titanium(IV) oxide-II [Pbcn, #60]
functional: optB86b-vdW
theoretical widest gap near the Fermi level: 2.611 eV
theoretical gap between filled and empty levels: 2.611 eV
experimental value: TiO2 (Pbcn): band gap = 3.18 eV (powder, nanostructure, valence-loss EELS and UV-VIS diffuse reflectance)

ordered Ga0.4Al0.6As0.8Sb0.2 [Imm2, #44], neutral vacant Al site (Va_{Al}) (site 3 of 3), calculated in a cell of 30 atoms
functional: GGA-PBEsol
theoretical widest gap near the Fermi level: 0.667 eV
theoretical gap between filled and empty levels: 0.000 eV

CsAuNH3 [C2/c, #15]
functional: HSE
theoretical widest gap near the Fermi level: 1.109 eV
theoretical gap between filled and empty levels: 1.109 eV

tetragonal silver gallium disulfide, substitutional Mn impurity at the Ag site (Mn_{Ag}), on 1 of 8 sublattice sites
functional: HSE
remark: doubtful: the moment doesn't fit the electron count, so bands are partly filled on this k-mesh
theoretical widest gap near the Fermi level: 2.047 eV
theoretical gap between filled and empty levels: 0.000 eV
net spin moment of the cell: 4.25 μB
largest spin moment on one atom: 4.309 μB
experimental value: undoped AgGaS2 (I-42d): band gap = 2.7 eV